Computed values

Bi₃O₂Se₃ (I4/mmm)
functional: the study of doping limits (r²SCAN+rVV10, against HSE06's band edges)
n-type Fermi-level limit below EC: 0.40 eV
lowest Fermi level attainable by p-type doping, referenced to the VBM: -0.09 eV

K2TiSi3O9 (R3)
functional: DD-r²SCANH
calculated VBM–CBM gap: 7.52 eV

SrAg₂Au(103) surface (I4/mmm)
functional: r2SCAN meta-GGA
remark: perhaps lowered by a distortion
surface energy per unit area: 0.30 J/m²

Ni6SiAs (P4/mmm)
functional: r2SCAN meta-GGA
net magnetic moment μ: 0.00 Bohr magnetons per atom

BaZrO₃ (P6₃/mmc)
functional: r2SCAN meta-GGA
average volume per atom: 15.5 Å³ per atom
observed: BaZrO3 (Pm-3m): volume = 14.73 Å³/atom (diffraction)

In5P3Te3 (Cm)
functional: the study of doping limits (r²SCAN+rVV10, against HSE06's band edges)
lowest Fermi level attainable by p-type doping, referenced to the VBM: 0.83 eV
n-type Fermi-level limit below EC: -0.39 eV

Ir₂Si (Pnma), dilute Cr dopant
functional: r2SCAN meta-GGA
Cr solution enthalpy: -0.37 eV
dissolution energy of chromium at saturation: 0.75 eV
lattice volume change per dissolved chromium atom: 0.7 Å³

Hf4PdAg (P4/mmm)
functional: r2SCAN meta-GGA
net magnetic moment μ: 0.00 Bohr magnetons per atom